Task: estimate the M06-SX result for a neutral Pt vacancy defect (VPt) in HfPtS2Se2 (space group P3m1, #156) (24-atom simulation cell).
Answer: calculated widest gap near the Fermi level 1.106 eV and calculated gap between filled and empty levels 1.106 eV

Q: What does B1WC give for NaBe4As3 (space group R-3m, #166)?
A: The calculated widest gap near the Fermi level is 1.379 eV and the calculated gap between filled and empty levels is 1.379 eV.

Q: What does HSE06 hybrid DFT give for Te substituting for Br (site 2 of 2) in FeZrBr6 (space group C2/m) (1 in 24) (remark: doubtful)?
A: The calculated widest gap near the Fermi level is 1.247 eV.

Task: estimate the evGW0@PBEsol result for a Zr dopant on a Ti site (ZrTi) in Cs2Ag2TiS4 (space group P42/mcm, #132) (on 1 of 4 sublattice sites).
Answer: calculated widest gap near the Fermi level 3.309 eV and calculated gap between filled and empty levels 3.309 eV
In the lab, undoped Cs2Ag2TiS4 (P42/mcm) shows a band gap of 2.44 eV (optical absorption).

Task: estimate the LAK result for Hf3Si3N8 (space group C2, #5).
Answer: calculated widest gap near the Fermi level 2.455 eV and calculated gap between filled and empty levels 2.455 eV

Q: What does AM05 give for 6H-SiC (space group P63mc)?
A: The calculated widest gap near the Fermi level is 1.883 eV and the calculated gap between filled and empty levels is 1.883 eV.
In the lab, it shows a band gap of 3.02 eV (6H, 0 K, indirect).

Q: What does HSEsol give for orthorhombic KNbO3?
A: The calculated widest gap near the Fermi level is 3.350 eV and the calculated gap between filled and empty levels is 3.350 eV.

Task: estimate the DFT (PBEsol) result for a Pd dopant on a Si site (PdSi) in wurtzite-stannite MgCu2SiS4 (on 1 of 4 sublattice sites).
Answer: calculated widest gap near the Fermi level 1.266 eV and calculated gap between filled and empty levels 0.061 eV
In the lab, undoped MgCu2SiS4 (orthorhombic, Pmn21) shows a band gap of 3.2 eV.